Calculations on WAg₂Ni [No. 123] with DFT (PBEsol) (remark: without LO-TO splitting) yield a highest optical phonon frequency at Γ of 251 cm^-1. With PET-OMAD-S+D3(BJ) (machine-learned potential), we obtain for chalcopyrite cadmium tin arsenide (ε_[110] = +1%, uniaxial) (remark: without LO-TO splitting) a highest optical phonon frequency at Γ of 232 cm^-1. Calculations on Nb₃Co [No. 225] with optB88-vdW (remark: without LO-TO splitting) yield a highest optical phonon frequency at Γ of 232 cm^-1. With DFT (PBEsol), we obtain for ordered CdS₀.₅Te₀.₅ [No. 31] (at p = 1.5 GPa) (remark: without LO-TO splitting) a highest optical phonon frequency at Γ of 281 cm^-1. With PET-MAD-S 1.6 (machine-learned potential), we obtain for AgY2ScC [P4/mmm] (remark: without LO-TO splitting) a highest optical phonon frequency at Γ of 472 cm^-1. With MACE-MPA-0 (machine-learned potential), we obtain for AuRh [No. 187] (remark: without LO-TO splitting) a highest optical phonon frequency at Γ of 155 cm^-1. Calculations on La₃Y₃InGa₂Ge₃ [No. 5] ((001) in-plane biaxial strain of +3%) with r2SCAN meta-GGA (remark: without LO-TO splitting) yield a highest optical phonon frequency at Γ of 175 cm^-1. Calculations on ordered Sn₀.₁₂₅Si₀.₈₇₅ [No. 8] ((001) in-plane biaxial strain of +1.6%) with DFT (PBEsol) (remark: without LO-TO splitting) yield a highest optical phonon frequency at Γ of 487 cm^-1. With PET-OMAD-S (machine-learned potential), we obtain for Hf₂GaC [No. 160] (remark: without LO-TO splitting) a highest optical phonon frequency at Γ of 599 cm^-1. Calculations on antiperovskite Mn₃ZnN [No. 221] with r2SCAN meta-GGA (remark: without LO-TO splitting) yield a highest optical phonon frequency at Γ of 648 cm^-1. With r2SCAN meta-GGA, we obtain for SrInAlTe₄ [No. 125] (remark: without LO-TO splitting) a highest optical phonon frequency at Γ of 324 cm^-1. In the lab, MoO2 (monoclinic, P21/c) shows a highest zone-centre phonon of 740 cm⁻¹ (film, Raman spectroscopy). Calculations on MoO₂ (molybdenum dioxide) [No. 136] (using the VO₂ cell parameters) with HSE06 hybrid DFT (remark: without LO-TO splitting) yield a highest optical phonon frequency at Γ of 896 cm^-1. With PET-OMAD-S (machine-learned potential), we obtain for Li2LaBiTe4 [P2/m] (remark: without LO-TO splitting) a highest optical phonon frequency at Γ of 240 cm^-1. With DFT (PBEsol), we obtain for Zr₂As [No. 139] (ε_[001] = -1%, uniaxial) (remark: without LO-TO splitting) a highest optical phonon frequency at Γ of 278 cm^-1. With r2SCAN+D3(BJ), we obtain for Zr₃S₃Se₂Te [No. 156] ((0001) in-plane biaxial strain of -1.6%) (remark: without LO-TO splitting) a highest optical phonon frequency at Γ of 343 cm^-1. Calculations on BaCuSb [No. 187] with DFT (PBEsol) (remark: without LO-TO splitting) yield a highest optical phonon frequency at Γ of 178 cm^-1. Calculations on Ca2RuIrGaSi [Pmm2] (+2.25% shear strain between [010] and [100]) with PET-MAD-S 1.6 (machine-learned potential) (remark: without LO-TO splitting) yield a highest optical phonon frequency at Γ of 364 cm^-1. Calculations on Zr₃In [No. 194] with r2SCAN meta-GGA (remark: without LO-TO splitting) yield a highest optical phonon frequency at Γ of 204 cm^-1. Calculations on CaNiC [P42/mmc] (on the lattice of CaNiN) with r2SCAN meta-GGA (remark: without LO-TO splitting) yield a highest optical phonon frequency at Γ of 917 cm^-1. With HSE06 hybrid DFT, we obtain for L21 HfPd₂Sn (+1.6% biaxial strain in (001), no Poisson relaxation) (remark: without LO-TO splitting) a highest optical phonon frequency at Γ of 137 cm^-1. Calculations on ordered GaTeBr₀.₅I₀.₅ [No. 8] with rVV10 (remark: without LO-TO splitting) yield a highest optical phonon frequency at Γ of 255 cm^-1. Calculations on HfSiGe₂O₈ [No. 12] with DFT (PBEsol) (remark: without LO-TO splitting) yield a highest optical phonon frequency at Γ of 821 cm^-1. With PET-OMAD-S (machine-learned potential), we obtain for Mg₂NiCu [No. 225] (remark: without LO-TO splitting) a highest optical phonon frequency at Γ of 304 cm^-1. Experiment gives MoO3 (Pnma) a highest zone-centre phonon of 996 cm⁻¹ (298 K, b_u Mo-O stretch, infrared). Calculations on MoO3 [Cc] with HSE06 hybrid DFT (remark: doubtful; without LO-TO splitting) yield a highest optical phonon frequency at Γ of 1076 cm^-1. Calculations on ordered In₀.₄Ga₀.₄Al₀.₂As [No. 44] with DFT (PBEsol) (remark: without LO-TO splitting) yield a highest optical phonon frequency at Γ of 351 cm^-1. Calculations on CdZn₂O₃ [No. 157] with DFT (PBEsol) (remark: without LO-TO splitting) yield a highest optical phonon frequency at Γ of 543 cm^-1. With DFT (PBEsol), we obtain for AgPdSn [No. 166] (remark: without LO-TO splitting) a highest optical phonon frequency at Γ of 214 cm^-1. Calculations on Ba₂AuAs [No. 225] with HISS+SOC (remark: without LO-TO splitting) yield a highest optical phonon frequency at Γ of 101 cm^-1. Calculations on NbPt₂ [No. 71] (strained +3% in shear between [100] and [001]) with r2SCAN meta-GGA (remark: without LO-TO splitting) yield a highest optical phonon frequency at Γ of 194 cm^-1. With SevenNet-0 (machine-learned potential), we obtain for CdAgBi [P63mc] (on the lattice of SrAgBi) (remark: without LO-TO splitting) a highest optical phonon frequency at Γ of 129 cm^-1. Calculations on V₂Pd₃ [No. 139] with r2SCAN meta-GGA (remark: without LO-TO splitting) yield a highest optical phonon frequency at Γ of 280 cm^-1. With r2SCAN meta-GGA, we obtain for Y₃Fe₂Cd [No. 123] (using the Y₃Fe₂Zn cell parameters) (remark: doubtful: it relaxed to a cell whose proportions differ from the given one's by over 8%; without LO-TO splitting) a highest optical phonon frequency at Γ of 196 cm^-1.